Bi2FeGd6 in P-62m
functional: r²SCAN+rVV10
formation energy per atom: -0.57 eV per atom

F4HgK2 in Fdd2
functional: r²SCAN
formation energy per atom: -2.38 eV per atom

Rb2CeI4Br2 in C2/m
functional: r²SCAN+rVV10
formation energy per atom: -1.64 eV per atom

As2LaP in Pm
functional: r²SCAN
formation energy per atom: -0.91 eV per atom

ZrMoSi in Pnma
functional: r²SCAN
formation energy per atom: -0.76 eV per atom

Ti2Ta6V in C2/m
functional: r²SCAN
formation energy per atom: 0.05 eV per atom

La3Pd2Sn7 in Cmmm
functional: r²SCAN
formation energy per atom: -0.76 eV per atom

GaNb2Ru3 in P4/mmm
functional: r²SCAN
formation energy per atom: -0.39 eV per atom

BaLaPt8B2 in P6/mmm
functional: r²SCAN
formation energy per atom: -0.75 eV per atom

Ag9SnZn2 in P4/mmm
functional: r²SCAN
formation energy per atom: 0.01 eV per atom

Fe3Mn in Pm-3n
functional: r²SCAN
formation energy per atom: 0.12 eV per atom

C11H13N5O6 in P-1
functional: r²SCAN+rVV10
formation energy per atom: -0.19 eV per atom

CaMg7 in P-6m2
functional: r²SCAN
formation energy per atom: 0.02 eV per atom

C18H14N2O4 in P-1
functional: r²SCAN+rVV10
formation energy per atom: -0.22 eV per atom

Pd5PtTi2 in Pbam
functional: r²SCAN
formation energy per atom: -0.71 eV per atom

AsC2GeNb4 in P-6m2
functional: r²SCAN
formation energy per atom: -0.67 eV per atom

C13H19N5O3 in P-1
functional: r²SCAN+rVV10
formation energy per atom: -0.26 eV per atom

C16H18Cl2N2O10Pd in P-1
functional: r²SCAN+rVV10
formation energy per atom: -0.52 eV per atom

C22H24CuN4O4 in P-1
functional: r²SCAN+rVV10
formation energy per atom: -0.22 eV per atom

ZrCrB4 in Cmmm
functional: r²SCAN
formation energy per atom: -0.72 eV per atom

C2N4Zr9 in P-3c1
functional: r²SCAN
formation energy per atom: -1.29 eV per atom

BrCN3Pr2 in Cmmm
functional: r²SCAN
formation energy per atom: -1.41 eV per atom

Au3Sn in I4/mmm
functional: r²SCAN
formation energy per atom: 0.01 eV per atom

Ag2BiSnTe4 in P2/m
functional: r²SCAN+rVV10
formation energy per atom: -0.19 eV per atom

AuBa2Pd2 in Immm
functional: r²SCAN
formation energy per atom: -0.67 eV per atom

Zr2Si (dizirconium silicide) in Pnma
functional: r²SCAN
formation energy per atom: -0.70 eV per atom
expt.: Zr2Si (tetragonal, I4/mcm): formation enthalpy = -208.5 kJ/mol

InK2RbSb2 in Ibam
functional: r²SCAN+rVV10
formation energy per atom: -0.55 eV per atom

ThGa2 in P6/mmm
functional: r²SCAN
formation energy per atom: -0.73 eV per atom
expt.: ThGa2 (I41/amd): formation enthalpy = -165.3 kJ/mol (298.15 K, high-temperature gallium solution calorimetry)

Br4FrNbO in C2
functional: r²SCAN+rVV10
formation energy per atom: -1.71 eV per atom

Co2As2O7 (cobalt pyroarsenate) in P-1
functional: r²SCAN+U
formation energy per atom: -1.42 eV per atom

PbTe3 in Im-3m
functional: r²SCAN+rVV10
formation energy per atom: -0.17 eV per atom

Ga3In2 in R-3m
functional: r²SCAN
formation energy per atom: 0.09 eV per atom